Computed values

Crystal; Symmetry; System; Method; Result; lab value
Pb2SbBr; P4/mmm; -; PET-MAD-S 1.6 (machine-learned potential); "shear modulus (VRH average) 6.87 GPa; E_VRH 19.45 GPa; C11 48.25 GPa; C12 43.37 GPa; C13 20.45 GPa; C33 86.29 GPa"; -
Co3Cu; P-6m2; -; EAM (force field); "shear modulus (VRH average) 64.03 GPa; E_VRH 170.0 GPa; C11 251.5 GPa; C12 139.8 GPa; C13 96.52 GPa; C33 308.5 GPa"; -
FePt2Ni; P2/m; -; PET-OMat-S (machine-learned potential); "shear modulus (VRH average) 92.62 GPa; E_VRH 227.6 GPa; Poisson's ratio (Hill) 0.229; longitudinal sound speed in the polycrystalline material 4.161 km s⁻¹; S-wave velocity of the polycrystalline material 2.468 km s⁻¹; θ_D from elastic constants 339.4 K"; -
t-hafnia; -; -; MACE-MPA-0+D3(BJ) (machine-learned potential); "shear modulus (VRH average) 57.35 GPa; E_VRH 156.0 GPa; energy per atom referenced to the P21/c structure 36.32 meV per atom; Poisson's ratio (Hill) 0.360"; "HfO2 (P21/c): shear modulus = 109.2 GPa (powder, sonic resonance at room temperature); HfO2 (phase not stated): Young's modulus = 220 GPa, Poisson's ratio = 0.2"
1T-PtS2; P-3m1; -; r²SCAN+D3(BJ); "shear modulus (VRH average) 36.51 GPa; E_VRH 88.38 GPa; C11 215.1 GPa; C12 63.86 GPa; C13 27.16 GPa"; -
inverse perovskite Ba3PbO; -; -; MACE-MPA-0 (machine-learned potential); "shear modulus (VRH average) 20.26 GPa; E_VRH 50.84 GPa; C11 61.13 GPa; C12 21.27 GPa; C44 20.48 GPa; Poisson's ratio (Hill) 0.255"; -
SnSi4C5; I-4; -; PET-OMat-S (machine-learned potential); "shear modulus (VRH average) 154.9 GPa; E_VRH 363.9 GPa; C11 362.4 GPa; C12 79.82 GPa; C13 114.3 GPa; C33 336.2 GPa"; -
Sn3Si5; P3m1; -; PET-MAD-S 1.6 (machine-learned potential); "shear modulus (VRH average) 35.36 GPa; E_VRH 89.68 GPa; C11 114.3 GPa; C12 44.38 GPa; C13 30.09 GPa; C33 142.9 GPa"; -
GaBNP; P3m1; -; MACE-MPA-0 (machine-learned potential); "shear modulus (VRH average) 59.76 GPa; E_VRH 150.3 GPa; C11 197.0 GPa; C12 68.67 GPa; C13 42.70 GPa; C33 229.5 GPa"; -
VWC; P3m1; -; SevenNet-l3i5 (machine-learned potential); "shear modulus (VRH average) 89.52 GPa; E_VRH 240.9 GPa; C11 364.5 GPa; C12 172.8 GPa; C13 218.3 GPa; C33 404.6 GPa"; -
wurtzite gallium phosphide; P63mc; -; GFN1-xTB (tight binding); "shear modulus (VRH average) 39.51 GPa; E_VRH 99.57 GPa; relative energy vs. the sphalerite-type polymorph 7.11 meV per atom; Poisson's ratio (Hill) 0.260; empirically predicted hardness H_V 5.967 GPa; longitudinal sound speed in the polycrystalline material 5.729 km s⁻¹"; "GaP (F-43m): shear modulus = 56 GPa (polycrystal, 298 K), Poisson's ratio = 0.31 (single crystal), Knoop hardness = 8.24 GPa, longitudinal speed of sound = 6.32 km/s (298 K); GaP (zincblende, F-43m): Young's modulus = 142.9 GPa (isotropic polycrystal average)"
Cd4HgS5; I-4; -; DFT (PBE); "shear modulus (VRH average) 16.35 GPa; E_VRH 44.49 GPa; C11 70.83 GPa; C12 41.76 GPa; C13 46.88 GPa"; -
InCuSc2O4; P-6m2; constrained to the InCuGa2O4 lattice; MACE-MPA-0 (machine-learned potential); "shear modulus (VRH average) 67.57 GPa; E_VRH 182.7 GPa; C11 303.4 GPa; C12 138.0 GPa; C13 124.1 GPa; C33 512.1 GPa"; -
Hg2Zn2S3Se; P3m1; -; DFT (PBEsol); "shear modulus (VRH average) 20.67 GPa; E_VRH 55.89 GPa; C11 84.79 GPa; C12 47.25 GPa; C13 47.04 GPa; C33 120.8 GPa"; -
ferroelectric lithium tantalate; -; -; DFT (PBEsol); "shear modulus (VRH average) 91.49 GPa; E_VRH 222.9 GPa; C11 236.2 GPa; C12 51.69 GPa; C13 86.23 GPa"; shear modulus = 92.02 GPa (trigonal, 298 K, Hill average of measured adiabatic single-crystal elastic constants), Young's modulus = 200 GPa (approximate value), C11 = 228 GPa (single crystal), C12 = 46.53 GPa (296 K, ultrasonic velocities), C13 = 81.2 GPa (single crystal, 298 K)
matlockite (PbFCl); P4/nmm; -; DFT (PBEsol); "shear modulus (VRH average) 21.26 GPa; E_VRH 56.83 GPa; C11 88.10 GPa; C12 47.28 GPa; C13 45.64 GPa"; -